formula; space group; system; functional; remark; result; measured
monoclinic digallium triselenide; -; -; r2SCAN+D3(BJ); doubtful: it includes the strain energy of another functional's geometry; formation energy per atom -0.7 eV atom⁻¹; Ga2Se3 (phase not stated): formation enthalpy -406 kJ/mol
CuNiCo; #107; -; r2SCAN; doubtful: it includes the strain energy of another functional's geometry; formation energy per atom 0.1 eV atom⁻¹; -
B1 zirconium mononitride; -; (110) surface, film thickness 6.4 Å; PBE; -; mean density of states in a window of roughly ±0.2 eV centred on E_F 0.471 states/eV per atom; -
CsCl-type MnV; -; neutral vanadium-on-Mn antisite defect, 32-atom host supercell, Mn-rich regime; LDA; -; E_form 1.3 eV; -
TiAu2; I4/mmm; Ta substituting for Ti, 11.1% Ta; PBEsol; -; "mean density of states in a window of roughly ±0.4 eV centred on E_F 0.654 states/eV per atom; spin polarization near the Fermi level 19.22 %; total magnetic moment per cell 2.5 μB; highest spin magnetic moment among all atomic sites 0.311 μB"; -
Mo3TiCN3; #156; neutral vacancy on the Mo sublattice (site 3 of 3), 32 atoms per supercell; PBEsol; -; "mean outward relaxation of the nearest neighbours around the defect 0.017 Å; largest displacement of a host atom 0.074 Å"; -
cristobalite silicon dioxide; #92; neutral vacancy on the Si sublattice, 24-atom host supercell, Si-rich regime; SevenNet-l3i5 (machine-learned potential); -; E_form 15.8 eV; -
AlGaIn2O6; #187; neutral In self-interstitial, 30 atoms per supercell; PBEsol+D3(BJ); -; "computed width of the largest electronic gap close to E_F 1.125 eV; computed HOMO-LUMO gap 0.000 eV"; -
CdI2-type vanadium ditelluride; -; 2D form, thickness of 2 layers; LDA; doubtful; work function φ 4.9 eV; VTe2 (P-3m1): work function 4.7 eV (film, 1 layer, (001) face, 300 K, synchrotron photoemission)
Cd3SSe2; #44; -; HSE06@PBE; -; computed E_g 1.5 eV; -
Ag2Pd; #12; (100) surface, film thickness 4.2 Å; PBE; -; mean density of states in a window of roughly ±0.2 eV centred on E_F 0.429 states/eV per atom; -
D0a Ni3Ta; -; (100) surface, film thickness 6.4 Å; optB88-vdW; doubtful: it includes the strain energy of another functional's geometry; surface energy γ 2.4 J/m2; -
Ti4Si3Ge; #10; neutral Ge-on-Si antisite defect (next to 2 Ge, 2 Si and 8 Ti), vs. pure elements, 32 atoms/cell; RPBE; doubtful: it includes the strain energy of another functional's geometry; E_form 0.2 eV; -
Sb2SSeTe; #160; -; PBE+D2; doubtful: it includes the strain energy of another functional's geometry; formation energy per atom -0.2 eV atom⁻¹; -
AuLi2P; #194; Zn-for-Li substitution, 1 out of 16; r2SCAN+SOC; doubtful: it includes the strain energy of another functional's geometry; energy of substitution 2.1 eV; -
WZrTe8; #89; (100) surface, film thickness 13.0 Å; PBEsol; -; work function φ 4.8 eV; -
hexagonal La2O3; P-3m1; (0001) surface, 12.4 Å film; revPBE; -; ionisation energy 5.4 eV; -
PtNiGe; Pmmn; (010) surface, 11.0 Å film; PBE; -; work function φ 4.9 eV; -
Nb4Se7Te; #156; neutral vacancy on the Se sublattice (site 5 of 7), 36 atoms per supercell; PW91; doubtful; mean density of states in a window of roughly ±0.4 eV centred on E_F 0.709 states/eV per atom; -
W3SiGe5; #42; -; PBE; -; mean density of states in a window of roughly ±0.2 eV centred on E_F 0.251 states/eV per atom; -
In3As2Sb; #1; neutral vacancy on the In sublattice (site 1 of 6), vs. pure elements, 24 atoms/cell; PBEsol; -; E_form 2.1 eV; -
Sn2Mg2As3; #160; (11-20) surface, film thickness 10.1 Å; r2SCAN; -; work function φ 4.2 eV; -
InScY2N4; #160; neutral Sc-on-Y antisite defect (site 2 of 2), 32 atoms per supercell; PBEsol; -; "mean outward relaxation of the nearest neighbours around the defect -0.062 Å; largest displacement of a host atom 0.068 Å"; -
tantala; #65; (010) surface, film thickness 13.1 Å; r2SCAN; -; EA 4.6 eV; Ta2O5 (phase not stated): electron affinity 3.2 eV
RuNi; #123; (110) surface, film thickness 10.9 Å; PBEsol; -; mean density of states in a window of roughly ±0.2 eV centred on E_F 1.509 states/eV per atom; -
TaCrSe4; #31; -; PBE; -; "mean density of states in a window of roughly ±0.4 eV centred on E_F 0.310 states/eV per atom; spin polarization near the Fermi level 14.49 %; highest spin magnetic moment among all atomic sites 3.109 μB"; -
SnSSe; #10; 2D form, layer count 1; r2SCAN+D3(BJ); -; EA 5.3 eV; -
WNi; P4/mmm; (101) surface, 10.8 Å film; LDA; -; work function φ 5.4 eV; -
calcium chloride; #166; 2D form, thickness of 2 layers; HSE06@PBE; -; EA 1.8 eV; -
BiSnSbTe4; #11; 2D form, thickness of 2 layers; rev-vdW-DF2; doubtful; energy of cleavage 0.3 J/m2; -
KLaPdO3; C2/m; (100) surface, 6.5 Å film; PBE; -; computed E_g 0.4 eV; -
SnGeBi2Sb2Te8; #12; -; r2SCAN; -; "avg. distance from Ge to its 6 NNs 3.012 Å; avg. distance from Sn to its 6 NNs 3.064 Å"; -